DFT results

Ta2ScYO8 (P2, No. 3)
functional: DFT (r2SCAN)
average volume per atom: 12 Å3/atom

CaLi2Si (P4/mmm, No. 123)
functional: SevenNet-l3i5 (machine-learned potential)
G_Hill: 10.51 GPa
E_Hill: 28.54 GPa
elastic constant C11: 41.30 GPa
elastic constant C12: 40.08 GPa
elastic constant C13: 14.61 GPa
elastic constant C33: 79.86 GPa

orthorhombic PtGe, (010) facet, 7.4 Å thick
functional: SCAN
density of electronic states g(E) within roughly 0.4 eV on either side of the Fermi level: 0.438 states/eV per atom

Ga5P2As3 (Imm2, No. 44)
functional: PBEsol+D3(BJ)
calculated electronic band gap: 1.0 eV
experiment: GaAs0.6P0.4 (alloy, F-43m): band gap 1.91 eV (300 K)

CdSnTe2 (R-3m, No. 166)
functional: DFT-PBEsol
formation energy from the elements: -0.3 eV per atom

IrCoSi4 (P4/mmm, No. 123), (101) facet, 9.6 Å thick
functional: vdW-DF
remark: doubtful: it includes the strain energy of another functional's geometry
specific surface energy: 1.1 J/m²

Pb4SO3 (Pm)
functional: DFT (r2SCAN)
remark: doubtful: it includes the strain energy of another functional's geometry
alloy formation enthalpy from the Pbcm parent compounds PbO and PbS: 154.7 meV atom⁻¹

FeMn2Ge (Ama2, No. 40)
functional: PET-OMat-S (machine-learned potential)
G_Hill: 70.71 GPa
E_Hill: 179.0 GPa
Hill-averaged Poisson ratio: 0.265
longitudinal acoustic velocity (polycrystalline average): 5.202 km/s
transverse elastic wave velocity in the polycrystal: 2.940 km/s
Debye temperature from elastic wave velocities: 424.1 K

TiHfN (Cmmm, No. 65)
functional: DFT (r2SCAN)
density of electronic states g(E) within roughly 0.2 eV on either side of the Fermi level: 0.425 states/eV per atom

Pd4GeSi3 (Pm, No. 6)
functional: DFT-PBEsol
density of electronic states g(E) within roughly 0.4 eV on either side of the Fermi level: 0.262 states/eV per atom

NbAs2 (C2/m, No. 12), (100) facet, 12.2 Å thick
functional: AM05
E_vac − EF: 4.4 eV

zinc-blende CdS (F-43m), (110) surface, 10.3 Å film
functional: DFT (LDA)
electron affinity: 4.3 eV
experiment: CdS (P63mc): electron affinity 4.6 eV